Computed values

- Sc4Se3Te3 (space group R-3m), -0.75% biaxial strain in the (0001) plane: SevenNet-0+D3(BJ) (machine-learned potential) strain energy 0.621 meV per atom, average in-plane normal stress (+ tensile, − compressive) -0.528 GPa
- Cs2LiMnI6 (space group P-3m1): BEEF-vdW magnetic moment 0.4 Bohr magnetons per atom
- Ru4CoIr7 (space group C2), -1.2% uniaxial strain along [010]: GGA-PBEsol volume 13 Å³ per atom
- CaCdMo2O8 (space group I-4), on the lattice of SrCaMo2O8: HSE06+BSE electron–hole binding energy of the lowest direct excitonic state 0.758 eV, reflectance (589 nm) 13.68 %, RI at 589 nm 2.174
- C14H18Br2At2N2 (space group P-1), -0.75% uniaxial strain along [100]: GAM calculated minimum direct energy gap 2.345 eV
- UIrAl (space group P-62m): HSE magnetic moment 0.7 Bohr magnetons per atom; vs measured: saturation moment per atom 0.32 μB (magnetization)
- K5Br4I (space group C2/m), on the lattice of Tl5Br4I: OFR2 (remark: doubtful) hole conductivity effective mass (directional harmonic mean) 1.820 mₑ
- MgPb2ZnTe4 (space group I-4): WC calculated band gap E_g 0.8 eV
- Co4CuSe8 (space group F-43m), +1.2% uniaxial strain along [001]: PBEsol+DMFT highest long-lived on-site d-electron moment in the paramagnetic (PM) phase 0.096 μ_B, largest instantaneous d-electron local moment 1.358 μ_B, quasiparticle mass enhancement 1.159
- Sr2MnO3 (space group C2/c), +2% biaxial strain in the (001) plane: GGA-PBEsol (remark: not the ground state; doubtful) hole conductivity effective mass (directional harmonic mean) 2.445 mₑ
- PbNb6S16 (space group Amm2), at 4 GPa: HSE near-Fermi-level density of states (DOS, window half-width ≈ 0.4 eV) 0.146 states/eV per atom
- C22H32S4 (space group P-1): r²SCAN+D3(BJ)-ATM calculated minimum direct energy gap 1.969 eV
- Li14P2N6O3 (space group P-3): HSE06@PBE calculated minimum direct energy gap 5.323 eV
- ScAuSnS4 (space group Imma): AM05 calculated band gap E_g 0.0 eV
- Rh5Cu2 (space group Immm): r²SCAN near-Fermi-level density of states (DOS, window half-width ≈ 0.2 eV) 1.267 states/eV per atom
- C2H2N6O4 (space group P21/c): DD-RSH-CAM calculated minimum direct energy gap 7.396 eV
- Ni2AgIn2 (space group P3m1): r²SCAN-L E_f -0.1 eV atom⁻¹
- Sc2Cu6Ge (space group C2/m): r²SCAN lattice constant a 8.536 Å, lattice constant b 5.254 Å, lattice parameter c 5.834 Å, density 6.994 g/cm³, average distance from each atom to its closest neighbor 2.446 Å, cell angle beta (conventional cell) 99.21 degrees
- Ga5Sn3 (space group P4/mmm): PET-OMAD-S (machine-learned potential) lowest optical-branch frequency at the BZ center (negative for an imaginary mode) 25.22 cm^-1
- CsMg2Zn2As3 (space group Pmmm): r²SCAN+D3(BJ) calculated minimum direct energy gap 1.122 eV
- WNi4Al (space group F-43m): MACE-MPA-0 (machine-learned potential) E_f -0.1 eV atom⁻¹
- V2CrIr2CuGa2 (space group P-4m2), on the lattice of Ti2CrIr2CuGa2: LDA near-Fermi-level density of states (DOS, window half-width ≈ 0.2 eV) 0.576 states/eV per atom
- TiNb2S2Se4 (space group P3m1): rMS-RPBEl (remark: doubtful: it includes the strain energy of another functional's geometry) E_f -0.9 eV atom⁻¹
- Cr2AuSe4 (space group Fd-3m): LDA near-Fermi-level density of states (DOS, window half-width ≈ 0.4 eV) 0.408 states/eV per atom, degree of spin polarisation around E_F 61.06 %, highest spin moment of any atom 2.658 μ_B